First-principles data

| Formula | Space group | Case | Method | Calculated band gap [eV] | observed |
|---|---|---|---|---|---|
| TiO₂ | Pnma | - | DFT-PBE | 2.92 | TiO2 (I41/amd): optical gap = 3.2 eV (the edge, not the first allowed direct transition, at room temperature, by optical absorption) |
| Tl2BiAsSnS6 | P3 | - | PBE0@PBE | 1.95 | - |
| Sc₃Ga₂N₅ | I4/mmm | +1.2% biaxial strain in the (001) plane | DFT-PBE | 0.50 | - |
| PdFeZn₂ | P4/mmm | on the lattice of PdPtZn2 | DFT-PBE | 0.00 | - |
| PbSi₂Ge₃ | Cm | on the lattice of SnSi2Ge3 | RPBE | 0.00 | - |
| CaHF | F-43m | - | DFT (LDA) | 4.41 | - |
| Ga2TeSe | P-6m2 | - | GW (G0W0 from PBE) | 0.84 | GaTe0.5Se0.5 (alloy, monoclinic, C2/m): band gap = 1.8 eV (nanostructure, photoluminescence) |
| GeSiO₄ | C222₁ | - | HSE06@PBE | 6.14 | - |